Simulation summary

Compound	Space group	Theory	Lattice constant a [Å]	Density [g/cm³]	Mean distance to the nearest neighbour [Å]	Mean distance from Cd to its 6 nearest neighbours [Å]	expt.
rocksalt cadmium(II) sulfide	Fm$\bar{3}$m, cubic	GGA-PBE	5.503	5.759	2.751	2.751	a = 5.464 Å (powder); CdS (P63mc): density 4.82 g/cm³ (300 K)